At the PET-MAD-S 1.6 (machine-learned potential) level, Sn2Si3C4Ge [P3m1] (+0.5% [11-20] uniaxial strain) (remark: without LO-TO splitting) shows a highest phonon wavenumber at q = 0 (without LO–TO splitting) of 862 cm⁻¹.
At the GGA-PBEsol level, Cu2SiS3 [Cmc21] shows a cell length a of 10.82 angstrom, a b of 6.296 angstrom, a c-axis lattice parameter of 6.007 angstrom, a crystallographic density D_x of 4.078 g cm⁻³ and a ⟨d_NN⟩ of 2.169 angstrom. As measured, it has a = 3.684, c = 6.004 Å (high-temperature form, 298 K, on the paper's own axes) and a density of 3.81 g/cm³ (high-temperature form).
At the PET-OMat-S (machine-learned potential) level, HfNb2Mn3 [P4/mmm] (remark: without LO-TO splitting) shows a highest phonon wavenumber at q = 0 (without LO–TO splitting) of 285 cm⁻¹.
At the SevenNet-l3i5 (machine-learned potential) level, MgNbZnNi [F-43m] (remark: without LO-TO splitting) shows a highest phonon wavenumber at q = 0 (without LO–TO splitting) of 280 cm⁻¹.
According to GGA-PBEsol, Be3ZnSe4 [P-43m] has a minimum optical phonon frequency ω_min at the Γ point (imaginary modes negative) of 99.74 cm⁻¹, an average high-frequency dielectric constant of 6.420, a n_avg (long-wavelength limit, mean over directions) of 2.534 and a birefringence (n_e − n_o) of 0.000.
At the r²SCAN level, Sr2PtAl [R3m] (-2% [11-20] uniaxial strain) (remark: without LO-TO splitting) shows a highest phonon wavenumber at q = 0 (without LO–TO splitting) of 304 cm⁻¹.
According to rev-vdW-DF2, ScCu4Al [F-43m] has an electronic density of states near the Fermi level (within about 0.2 eV) of 0.175 states/eV per atom.
At the DFT-LDA level, HP-bismuth sesquioxide [P31c] shows an atomic volume of 15.3 Å³ per atom. As measured, Bi2O3 (P-421c) has a volume of 16.91 Å³/atom (diffraction).
At the DFT-LDA level, BaMg [Pm-3m] shows an atomic volume of 37.6 Å³ per atom.
At the r²SCAN level, Ta2TiCo9 [P-3m1] shows an electronic density of states near the Fermi level (within about 0.4 eV) of 0.897 states/eV per atom.
At the PET-OMAD-S (machine-learned potential) level, Ti3N4 [R-3m] shows a minimum optical phonon frequency ω_min at the Γ point (imaginary modes negative) of 41.99 cm⁻¹.
At the GGA-PBEsol level, W2NbSb [P42/mmc] shows a minimum optical phonon frequency ω_min at the Γ point (imaginary modes negative) of 84.81 cm⁻¹, a ρ_ab (phonon-limited, 300 K) of 19.68 micro-ohm cm, a c-axis ρ_e-ph at 300 K of 20.34 micro-ohm cm, an e-ph coupling constant of 0.521 and a 300 K electron mean free path of 5.348 nm.
At the r²SCAN level, Ca2SrO3 [P-3m1] shows an incompressibility of 108 GPa.
At the PET-OMAD-S+D3(BJ) (machine-learned potential) level, KSbS2 [P-3m1] shows an arithmetic mean of the Voigt and Reuss shear moduli of 23.46 GPa, a modulus of elasticity (Hill average) of 59.97 GPa, an elastic stiffness constant C11 of 70.89 GPa, an elastic stiffness constant C12 of 33.89 GPa, an elastic stiffness constant C13 of 28.06 GPa and an elastic stiffness constant C33 of 84.39 GPa.
According to HSE06+D3, PNO2F6 [Cmmm] (at 1 GPa) (remark: doubtful: two programs disagree under rVV10) has a b of 6.862 angstrom and a ΔV/V of -4.843 %.
At the MACE-MPA-0 (machine-learned potential) level, FePSe [Pmn21] (remark: doubtful: it relaxed to a cell whose proportions differ from the given one's by over 8%) shows an enthalpy of formation of -0.36 eV atom⁻¹.